Computed values

We ran DFT-LDA on L21 Pd2ZrIn and found that its formation energy per atom is -0.75 eV atom⁻¹. When monoclinic FeTe2O5Br in P2_1/c, monoclinic is calculated with DFT-LDA (remark: it relaxed far from the starting structure), the formation energy per atom is -1.16 eV atom⁻¹. When Fe2SiO4 in Pnma is calculated with HSE06+D3 (remark: D3 may have made this false), the formation energy per atom is -2.22 eV atom⁻¹. As measured, it has a formation enthalpy of -1481.6 kJ/mol (fayalite, 298.15 K). When rhombohedral Li3Al2 in R-3m, rhombohedral is calculated with r2SCAN meta-GGA, the formation energy per atom is -0.20 eV atom⁻¹. When AlB2-type UB2 is calculated with rev-vdW-DF2, the formation energy per atom is -0.60 eV atom⁻¹. Measurements on it find a formation enthalpy of -164 kJ/mol (hexagonal). We ran DFT (PBE) on Li2In2GeSe6 in Cc and found that its formation energy per atom is -0.70 eV atom⁻¹. We ran B3LYP on LaRh in Cmcm and found that its formation energy per atom is -1.06 eV atom⁻¹. When it is measured, the formation enthalpy is -113 kJ/mol (298 K, high temperature calorimetry). We ran r2SCAN+rVV10 on β-FeSO4 and found that its formation energy per atom is -1.51 eV atom⁻¹. As measured, FeSO4 (phase not stated) has a formation enthalpy of -928 kJ/mol, or -1.6 eV/atom (298 K). We ran vdW-DF-cx on tetragonal CuFeSe2 in P-42m, tetragonal and found that its formation energy per atom is -0.23 eV atom⁻¹. When orthorhombic Cs2MgGe3Se8 in P2_12_12_1, orthorhombic is calculated with AM05, the formation energy per atom is -0.72 eV atom⁻¹. When rhombohedral AgBiP2Se6 in R-3, rhombohedral is calculated with SCAN, the formation energy per atom is -0.19 eV atom⁻¹. We ran DFT (PBE) on monoclinic Ba(N3)2 in P2_1/m, monoclinic and found that its formation energy per atom is -0.16 eV atom⁻¹. Measurements on it find a formation enthalpy of -22 kJ/mol. We ran PET-MAD (a learned potential that was trained on r2SCAN), at its own relaxed structure and not DFT's on monoclinic TeCl4 in C2/c, monoclinic and found that its formation energy per atom is -0.73 eV atom⁻¹. As measured, TeCl4 (C2/c) has a formation enthalpy of -326.4 kJ/mol, or -0.6766 eV/atom (298 K). We ran r2SCAN+rVV10 on brownmillerite-type Sr2Co2O5 in Ima2, orthorhombic and found that its formation energy per atom is -2.15 eV atom⁻¹. We ran BEEF-vdW, with its ensemble's spread on rhombohedral Bi2Te3 and found that its formation energy per atom is -0.23 eV atom⁻¹. Experiment gives it a formation enthalpy of -77.4 kJ/mol, or -0.16 eV/atom (298 K). We ran r2SCAN meta-GGA on trigonal BiTeI in P3m1, trigonal and found that its formation energy per atom is -0.42 eV atom⁻¹. As measured, BiTeI (P3m1) has a formation enthalpy of -82.58 kJ/mol (298 K, EMF data of Aliev and Babanly 2008).